In the lab, unstrained ZnGeN2 (Pna21) shows a highest zone-centre phonon of 785.9 cm⁻¹ (single crystal, polarized micro-Raman).
Task: estimate the DFT-LDA result for trigonal ZnGeN$_2$ [P3m1, trigonal] (uniaxial [11$\bar{2}$0] strain of +2.4%) (remark: without LO-TO splitting).
Answer: highest-frequency Γ mode without LO–TO splitting 775 cm^-1

Task: estimate the PET-OMat-S (machine-learned potential) result for trigonal SnSi$_4$C$_5$ [P3m1, trigonal].
Answer: heat of formation 0.06 eV atom⁻¹

Q: What does r²SCAN give for orthorhombic Pb$_2$FeNbO$_6$ [Pmm2, orthorhombic] (AFM, alternating (100) planes)?
A: The net magnetic moment μ is 0.00 μ_B/atom.

Task: estimate the r²SCAN result for monoclinic Hf$_5$ZrN$_6$ [P2/m, monoclinic] (uniaxial [010] strain of -0.5%).
Answer: unit-cell parameter a 5.557 Å, b 3.178 Å, c-axis length 7.854 Å, D$_{calc}$ 12.78 g/cm^3, avg. NN distance r$_{NN}$ 2.241 Å and minimum distance from N to its nearest neighbors 2.215 Å